First-principles data

At the r²SCAN+U level, FeV$_{3}$O$_{8}$ (space group No. 38) shows a V/N of 10 Å3/atom. At the r²SCAN level, La$_{2}$FeRhO$_{6}$ (space group No. 14) shows a V/N of 12 Å3/atom. According to r²SCAN, FeAsP (space group No. 31) has a V/N of 14 Å3/atom. At the r²SCAN level, HfTiTa2Al3 (space group P-6m2) shows a V/N of 17 Å3/atom. Experimentally, RuP4 (P-1) has a volume of 15.44 Å³/atom (diffraction). At the r²SCAN level, ruthenium tetraphosphide (space group No. 15) shows a V/N of 16 Å3/atom. At the GGA-PBEsol level, LuIrPt2Si (space group P4mm) shows a V/N of 17 Å3/atom. At the r²SCAN level, BeSnN2 (space group Pna21) shows a V/N of 11 Å3/atom. At the r²SCAN level, CsAuP (space group C2/m) shows a V/N of 31 Å3/atom.